Simulation summary

We ran PBE+D3(BJ) on BiSbSeTe2 (C2/m) and found that its volume is 30.8 A^3/atom.

When LaHfCoAu (Amm2) is calculated with DFT (PBEsol), the volume is 20.3 A^3/atom.

When HoNiSn (Pnma) is calculated with DFT (PBE), the volume is 20.2 A^3/atom.

We ran r2SCAN meta-GGA on Ag3CuIn8 (C222) (-1.6% uniaxial strain along [100]) and found that its volume is 21.6 A^3/atom.

We ran DFT (PBE) on ordered W0.5Mo0.5 (Cmmm) and found that its volume is 16.0 A^3/atom.

When unstrained ZnS (16-layer polytype, P63mc) is measured, the volume is 19.78 Å³/atom (diffraction). We ran DFT (PBEsol) on ZnS (P63mc) (+1.6% biaxial strain in the (11-20) plane) and found that its volume is 19.6 A^3/atom.

When Si4C3Ge (P-43m) is calculated with PBE+D3(BJ), the volume is 12.6 A^3/atom.

We ran PET-MAD-S 1.6 (machine-learned potential) on ordered Hf0.5Zr0.5C (R-3m) ((0001) plane strained biaxially by +3%) and found that its volume is 13.4 A^3/atom.

As measured, unstrained FeS2 (Pnnm) has a volume of 13.61 Å³/atom (diffraction). We ran DFT-LDA on marcasite FeS2 (Pnnm) (-0.8% uniaxial strain along [001]) and found that its volume is 12.7 A^3/atom.

We ran AM05 on Lu2O2S (P-3m1) and found that its volume is 14.7 A^3/atom.

When TiVO4 (I-4m2) (+2.4% biaxial strain in the (001) plane) is calculated with PET-OMat-S (machine-learned potential), the volume is 11.8 A^3/atom.

When Cd2SeTe (P3m1) (-1.6% biaxial strain in the (0001) plane) is calculated with DFT (PBEsol), the volume is 30.3 A^3/atom.

We ran MACE-MPA-0 (machine-learned potential) on Ti2CO (R-3m) and found that its volume is 10.1 A^3/atom.

As measured, Rb2TeCl6 (Fm-3m) has a volume of 29.77 Å³/atom (diffraction). When vacancy-ordered double perovskite Rb2TeCl6 (Fm-3m) is calculated with PET-OMAD-S (machine-learned potential), the volume is 29.6 A^3/atom.

We ran DFT (PBE) on ordered Hf0.25Ti0.25Zr0.5O2 (I-42m) and found that its volume is 11.2 A^3/atom.

We ran r²SCAN+rVV10 on La2GeBr2 (R-3m) and found that its volume is 33.5 A^3/atom.

When ordered GaTe0.75Se0.25 (P3m1) (+2% [0001] uniaxial strain) is calculated with PBE+D3(BJ), the volume is 29.1 A^3/atom.

Experiment gives CoO2 (Cm) a volume of 10.12 Å³/atom (diffraction). When O1-CoO2 is calculated with LDA+U, the volume is 9.5 A^3/atom.

When Cd2ZnTe3 (Imm2) ((010) plane strained biaxially by -3%) is calculated with r2SCAN meta-GGA, the volume is 31.5 A^3/atom.

In experiments on TiN (Fm-3m), the volume is 9.51 Å³/atom (diffraction). When rock-salt TiN (Fm-3m) is calculated with revTPSS, the volume is 9.5 A^3/atom.

Experiment gives unstrained SiO2 (P1) a volume of 14.74 Å³/atom (diffraction). We ran non-SCC DFTB (tight binding) on SiO2 (P1) ((001) plane strained biaxially by -1%) and found that its volume is 16.0 A^3/atom.

As measured, WO3 (P6/mmm) has a volume of 14.99 Å³/atom (diffraction). When hexagonal WO3 (P6/mmm) is calculated with r2SCAN meta-GGA, the volume is 14.9 A^3/atom.

We ran DFT (PBE) on ordered Nb0.5Ta0.5P (P-6m2) and found that its volume is 16.0 A^3/atom.

When 3C-GeC ((001) plane strained biaxially by +3%) is calculated with GFN1-xTB (tight binding), the volume is 12.9 A^3/atom.

When Ge2OF2 (C2/m) is calculated with r²SCAN+rVV10, the volume is 15.5 A^3/atom.

We ran DFT (PBE) on TiNbVN3 (Imm2) and found that its volume is 9.8 A^3/atom.

When PdCo3 (Cmmm) is calculated with RPBE, the volume is 12.5 A^3/atom.

We ran PBE+D4 on Li4CTe6O (P-62m) and found that its volume is 22.5 A^3/atom.

We ran PET-OMat-S (machine-learned potential) on Pd3Au3Sn2 (R3m) and found that its volume is 18.1 A^3/atom.

When InGa2Al2P5 (R3m) is calculated with DFT (PBE), the volume is 22.0 A^3/atom.

As measured, unstrained Ta2O5 (Pmmm) has a volume of 12.73 Å³/atom (diffraction). We ran DFT (PBEsol) on Ta2O5 (C2/m) (+0.8% [010] uniaxial strain) and found that its volume is 17.8 A^3/atom.

We ran DFT (PBE) on In6GaAs7 (R3m) ((0001) plane strained biaxially by +0.5%) and found that its volume is 29.0 A^3/atom.